Q: What does DFT-HSE06 give for Ba3TiO4(O2) (P4/mmm)?
A: The computed band gap is 3.2 eV.

Q: What does r2SCAN+D4 give for tetragonal germanium(IV) sulfide (I-42d)?
A: The net magnetic moment μ is 0.0 μB per atom.

Task: estimate the DFT-r2SCAN result for Li7Pb5 (P4/mmm).
Answer: mass density 7.10 g/cc, energy relative to the most stable decomposition products 17 meV/atom, cohesive energy 2.42 eV/atom and Fermi-level density of states 0.35 per eV per atom

Q: What does DFT-HSE06 give for YAsS (Pnma)?
A: The computed band gap is 0.0 eV.

Task: estimate the r2SCAN+rVV10 result for iridium ditelluride (C2/m).
Answer: average volume per atom 24 Å³ per atom
Experimentally, IrTe2 (C2) has a volume of 23.77 Å³/atom (100 K, diffraction).

Q: What does DFT-r2SCAN give for YNiSn (P-62m)?
A: The mass density is 7.43 g/cc, the energy relative to the most stable decomposition products is 25 meV/atom, the cohesive energy is 4.69 eV/atom and the Fermi-level density of states is 0.36 per eV per atom.

Q: What does DFT-HSE06 give for NbIrSb (F-43m)?
A: The computed band gap is 0.0 eV.

Q: What does DFT-r2SCAN give for Mg5InGa (P4/mmm)?
A: The bulk modulus K is 46 GPa.

Task: estimate the DFT-r2SCAN result for LiNiRuGe (Pnma).
Answer: mass density 8.37 g/cc, cohesive energy 4.39 eV/atom and Fermi-level density of states 0.362 per eV per atom

Q: What does DFT-r2SCAN give for ε-TiH2 (I4/mmm)?
A: The electron-phonon resistivity at 300 K is 23 micro-ohm cm.
When TiH2 (Fm-3m) is measured, the resistivity is 71 μΩ cm (polycrystal, 298 K, AC impedance at 10 Hz).

Task: estimate the DFT-r2SCAN result for Zn2PCl (I-42d).
Answer: E_f -0.7 eV/atom

Q: What does DFT-PBEsol give for Ru2VSi (Fm-3m)?
A: The mass density is 9.23 g/cc and the Fermi-level density of states is 0.57 per eV per atom.